Calculations on Mg2KBO3Br2 (R32, no. 155) with SevenNet-0 (machine-learned potential) yield an atomic volume of 24 Å³ per atom.
With PET-OMat-S (machine-learned potential), we obtain for IrTaSi (F-43m, no. 216) an atomic volume of 18 Å³ per atom. As measured, IrTaSi (Pnma) has a volume of 14.64 Å³/atom (diffraction).
Calculations on θ-Al2O3 (C2/m) with PBEsol yield an atomic volume of 9 Å³ per atom. When it is measured, the volume is 9.37 Å³/atom (diffraction).
With WC, we obtain for PtSr3Ba2 (C2/m, no. 12) an atomic volume of 44 Å³ per atom.
Calculations on CsNa2RhCl6 (R-3) (at 8 GPa) with r²SCAN yield an atomic volume of 22 Å³ per atom.
With r²SCAN, we obtain for MgLi2Br4 (Cmmm, no. 65) an atomic volume of 24 Å³ per atom.
With r²SCAN, we obtain for Fe2As2O7 (C2/m, no. 12) (remark: doubtful: it relaxed to a cell whose proportions differ from the given one's by over 8%) an atomic volume of 12 Å³ per atom.
Calculations on AgPt2Pd2La (Imm2, no. 44) with r²SCAN yield an atomic volume of 18 Å³ per atom.
Calculations on GaCu2Zr (Fm-3m, no. 225) (uniaxially strained by -0.75% along [111]) with SCAN+rVV10 yield an atomic volume of 14 Å³ per atom.
With HSE06, we obtain for Rh3NbTi2 (P4/mmm, no. 123) an atomic volume of 15 Å³ per atom.
With PBEsol, we obtain for AlNaCs2Cl6 (Fm-3m, no. 225) an atomic volume of 27 Å³ per atom.
With HSE06, we obtain for RbCs2AsF6 (Fm-3m, no. 225) an atomic volume of 21 Å³ per atom.
Calculations on LiCd9 (P4/mmm, no. 123) with r²SCAN yield an atomic volume of 21 Å³ per atom.
With PET-MAD-S 1.6 (machine-learned potential), we obtain for GeNb3C3Sn (Amm2, no. 38) an atomic volume of 17 Å³ per atom.
With MACE-MPA-0 (machine-learned potential), we obtain for ordered BaSi0.75Ge0.25O3 (P1, no. 1) an atomic volume of 17 Å³ per atom.
Calculations on MgPb4Se2Te3 (R3m, no. 160) with r²SCAN yield an atomic volume of 31 Å³ per atom.
Calculations on AlZnAgTi (Pmmm, no. 47) with LDA yield an atomic volume of 15 Å³ per atom.
Calculations on BaAsF (Cmcm, no. 63) (+2% (001) biaxial strain) with rev-vdW-DF2 yield an atomic volume of 25 Å³ per atom.
With PET-OMat-S (machine-learned potential), we obtain for NiIrMo2 (I4/mmm, no. 139) an atomic volume of 14 Å³ per atom.
With r²SCAN, we obtain for iron orthotantalate (FeTaO4) (I-4m2, no. 119) an atomic volume of 12 Å³ per atom.
Calculations on RbNaLi2S2 (P4mm) with PBEsol yield an atomic volume of 21 Å³ per atom.
With PBEsol, we obtain for ZrCo2As2 (I4/mmm) an atomic volume of 14 Å³ per atom.
Calculations on α-NaFeO2-type HfSrN2 (R-3m, no. 166) (+2% (0001) biaxial strain) with SCAN yield an atomic volume of 15 Å³ per atom.
With HSE06, we obtain for Ir2Ti (Cmmm, no. 65) an atomic volume of 14 Å³ per atom.
Calculations on SnCu4P10 (R3m, no. 160) with PBEsol yield an atomic volume of 18 Å³ per atom.
With vdW-DF2, we obtain for NiAs-type titanium(II) sulfide an atomic volume of 16 Å³ per atom. As measured, it has a volume of 15.18 Å³/atom (diffraction).
With MACE-MPA-0 (machine-learned potential), we obtain for ordered Hf0.5Zr0.5V5 (C2/m, no. 12) an atomic volume of 15 Å³ per atom.
With TPSSh, we obtain for RbVCl6 (C2/m) (remark: doubtful: it relaxed to a cell whose proportions differ from the given one's by over 8%) an atomic volume of 35 Å³ per atom.
With TM, we obtain for gallium(III) antimonide (GaSb) an atomic volume of 29 Å³ per atom.
With PET-MAD-S 1.6+D3(BJ) (machine-learned potential), we obtain for ZnCd5Se3STe2 (Cm, no. 8) an atomic volume of 29 Å³ per atom.
With r²SCAN, we obtain for Zn2BeS3 (Imm2, no. 44) an atomic volume of 18 Å³ per atom.
Calculations on BaBO3 (P1, no. 1) with r²SCAN yield an atomic volume of 16 Å³ per atom.